First-principles data

- ordered Mo0.5W0.5Se2 (space group P-3m1), -1.2% uniaxial strain along [11-20]: PBE+D3(BJ) volume 19.6 Å^3/atom
- Cu3AsS4 (space group Pmn2_1): PET-MAD-S 1.6 (machine-learned potential) volume 18.1 Å^3/atom; vs expt.: volume 18.27 Å³/atom (diffraction)
- MgCoBO4 (space group Ccc2): PBE+U volume 11.7 Å^3/atom
- bismuth iron oxide (space group R3m): PET-OMat-S (machine-learned potential) volume 13.5 Å^3/atom; vs expt.: BiFeO3 (R3c): volume 12.47 Å³/atom (295 K, diffraction)
- ordered Ge0.5Si0.5O2 (space group Cmmm), +3% uniaxial strain along [010]: PBE volume 9.1 Å^3/atom
- zinc monoselenide, -2% uniaxial strain along [111]: MACE-MPA-0 (machine-learned potential) volume 23.5 Å^3/atom; vs expt.: unstrained ZnSe (F-43m): volume 22.55 Å³/atom (diffraction)
- LiCo2GaO4 (space group C2/m), at 16 GPa: PET-OMAD-S (machine-learned potential) volume 8.0 Å^3/atom
- Hg2O (space group Pn-3m), at 0.5 GPa: LDA volume 21.7 Å^3/atom
- ordered CaZr0.5Ti0.5O3 (space group P4/mmm): PBEsol volume 12.6 Å^3/atom
- ZrAlB4 (space group Pmmm), +1% biaxial strain in the (001) plane: PBEsol volume 9.4 Å^3/atom
- CeZr (space group R-3m): PBEsol volume 23.9 Å^3/atom
- In2Te2S (space group R-3m): LDA volume 26.8 Å^3/atom
- ordered WS1.2Se0.8 (space group Cm), -1.6% biaxial strain in the (001) plane: PET-OMat-S+D3(BJ) (machine-learned potential) volume 18.2 Å^3/atom
- NbWMo2 (space group Cmm2): PBE volume 16.4 Å^3/atom
- WSnTe4 (space group P-6m2): rev-vdW-DF2 volume 28.1 Å^3/atom
- GeSiCSn (space group R3m), -1.2% biaxial strain in the (10-10) plane: PBE volume 18.7 Å^3/atom